Simulation summary

| crystal | symmetry | case | method | remark | result | measured |
|---|---|---|---|---|---|---|
| Zn2Si2SbAs3 | C2 | - | DFT (LDA) | - | mean atomic volume 22.2 Å³/atom | - |
| TaMo2W3 | P4/mmm | - | DFT-r2SCAN | - | density ρ 15.87 g/cc; mean nearest-neighbour (NN) spacing 2.746 angstrom; lattice parameter a 3.181 angstrom; c-axis length 9.558 angstrom; average distance from the Mo site to its 8 nearest neighbors 2.741 angstrom | - |
| Ti2Pt2S7Te | Cm | - | MACE-MPA-0+D3(BJ) (machine-learned potential) | - | θ_D^el 224.4 K | - |
| SnMg2SiN4 | I-42m, tetragonal | - | DFT-HSE06 | - | calculated energy gap 2.69 eV | - |
| L12 Ni3Ge | Pm-3m, cubic | +1.6% [111] uniaxial strain, lateral dimensions fixed | DFT-HSE06 | - | lowest q = 0 optical phonon frequency ν_opt (minus sign if imaginary) 144.3 cm-1 | - |
| Al9Nb2Ti | Fmmm, orthorhombic | - | DFT-PBEsol | - | lowest q = 0 optical phonon frequency ν_opt (minus sign if imaginary) 126.9 cm-1; dimensionless electron–phonon coupling λ_el-ph 0.141; electron mean free path at room temperature 14.63 nm | - |
| Sn2Zn2Mg4CaSr | Amm2, orthorhombic | - | DFT-HSE06 | - | mean atomic volume 25.5 Å³/atom | - |
| CdMgSi2As4 | I-4, tetragonal | +1.2% [110] uniaxial strain | DFT-r2SCAN | - | ε(0) 12.3 | - |
| SnCdAgNaO4 | I-4, tetragonal | - | SevenNet-l3i5 (machine-learned potential) | - | E_f -1.12 eV/atom | - |
| AlInB2P4 | Pm, monoclinic | - | DFT (LDA) | - | mean atomic volume 16.5 Å³/atom | - |
| Nb2Ga | I4/mmm | - | PBEsol+SOC | - | E_f -0.22 eV/atom | - |
| Sr2GeO4 | I4/mmm | +2% biaxial strain in the (001) plane | DFT-PBEsol | - | strain-induced change in total energy 6.541 meV atom⁻¹; mean biaxial stress (tension positive) 4.119 GPa | - |
| Al5CuHf | P4/mmm, tetragonal | - | DFT-PBEsol | - | average DOS within approximately ±0.2 eV of the Fermi level 0.441 states/eV per atom | - |
| AlIn3As2Sb2 | Cmm2, orthorhombic | +0.5% [010] uniaxial strain | DFT-r2SCAN | - | strain-induced change in total energy 0.178 meV atom⁻¹; σ (uniaxial, tension positive) 0.376 GPa | - |
| In2Al2PAs3 | C2/m, monoclinic | +1.2% isotropic strain within the (001) plane | CHGNet 0.3.0 (machine-learned potential) | without LO-TO splitting | highest phonon wavenumber at q = 0 (without LO–TO splitting) 357 cm-1 | - |
| In5AgLa | P4/mmm, tetragonal | - | DFT-r2SCAN | - | ρ_ph(300 K) in the ab plane 19.91 uOhm cm; phonon-induced electrical resistivity in the c direction at room temperature 30.19 uOhm cm; dimensionless electron–phonon coupling λ_el-ph 0.570; electron mean free path at room temperature 6.838 nm | - |
| MoWTa2N4 | Pmm2, orthorhombic | - | DFT-PBEsol | without LO-TO splitting | highest phonon wavenumber at q = 0 (without LO–TO splitting) 605 cm-1 | - |
| Bi3AsSe6 | R3m, rhombohedral | - | r2SCAN+D4 | - | calculated direct band gap 0.364 eV | - |
| Pt5CdP | P4/mmm, tetragonal | - | HSEsol | - | lowest q = 0 optical phonon frequency ν_opt (minus sign if imaginary) 62.20 cm-1 | - |
| scheelite-type YVO4 | I41/a | - | PET-OMAD-S (machine-learned potential) | - | mean atomic volume 11.6 Å³/atom | YVO4 (I41/amd): volume 13.28 Å³/atom (diffraction) |
| Zr2Zn3Cs2S8 | P-1, triclinic | - | DFT-PBEsol | - | calculated energy gap 1.83 eV | - |
| stannite CZGS | - | - | CHGNet 0.3.0 (machine-learned potential) | - | mean atomic volume 19.1 Å³/atom | - |
| tantalum(IV) sulfide | R-3m, rhombohedral | +6.75% shear deformation between [11-20] and [1-100] | r2SCAN+D3(BJ) | - | average DOS within approximately ±0.2 eV of the Fermi level 0.484 states/eV per atom; Fermi-surface average of v_F 5.597 10⁵ m/s; strain-induced change in total energy 17.88 meV atom⁻¹; shear stress τ 4.441 GPa | - |
| Sr2GeSe3 | P-3m1 | - | DFT-PBEsol | - | elastic tensor component C13 37.98 GPa; elastic tensor component C33 81.28 GPa; elastic tensor component C44 43.82 GPa; Poisson's ratio ν_H in the Hill approximation 0.248; polycrystalline longitudinal sound velocity 4.311 km s⁻¹; v_t (polycrystal) 2.495 km s⁻¹ | - |